Simulation summary

Al2Te3 [Cc, No. 9], at a pressure of 0.5 GPa by GGA-PBEsol (remark: without LO-TO splitting) => top zone-centre optical mode 355 cm⁻¹
CaSi2O5 [C2/c, No. 15], lattice parameters set to CaGe2O5 values by GGA-PBEsol (remark: without LO-TO splitting) => top zone-centre optical mode 869 cm⁻¹
NbZrTi2N4 [Pmm2, No. 25] by GGA-PBEsol (remark: without LO-TO splitting) => top zone-centre optical mode 691 cm⁻¹
zinc-blende BeO by GGA-PBEsol (remark: without LO-TO splitting) => top zone-centre optical mode 719 cm⁻¹; vs experiment: BeO (bromellite, P63mc): highest zone-centre phonon = 1097 cm⁻¹ (Raman)
Zr2Ni2GeSi [P4mm, No. 99] by MACE-MPA-0 (machine-learned potential) (remark: without LO-TO splitting) => top zone-centre optical mode 334 cm⁻¹
Pb3ZnSnTe5 [R3m], on the lattice of Pb3CdSnTe5 by GGA-PBEsol (remark: without LO-TO splitting) => top zone-centre optical mode 127 cm⁻¹
YPd [Cmcm, No. 63] by WC (remark: without LO-TO splitting) => top zone-centre optical mode 175 cm⁻¹
KLiCdS2 [P3m1, No. 156] by PET-MAD-S 1.6 (machine-learned potential) (remark: without LO-TO splitting) => top zone-centre optical mode 325 cm⁻¹
EuMnSbF [Pmmn, No. 59], at a pressure of 3 GPa by GGA-PBEsol (remark: without LO-TO splitting) => top zone-centre optical mode 285 cm⁻¹
wurtzite AlSb [P63mc] by GGA-PBEsol (remark: without LO-TO splitting) => top zone-centre optical mode 319 cm⁻¹; vs experiment: AlSb (F-43m): highest zone-centre phonon = 319 cm⁻¹ (infrared reststrahlen reflectivity)
LaNiPdAs2 [I-4m2, No. 119], under biaxial strain of +1% in the (110) plane by r²SCAN (remark: without LO-TO splitting) => top zone-centre optical mode 221 cm⁻¹
VRuCoSi3 [R3m, No. 160], +2% biaxial strain in (0001), no Poisson relaxation by SevenNet-0 (machine-learned potential) (remark: without LO-TO splitting) => top zone-centre optical mode 297 cm⁻¹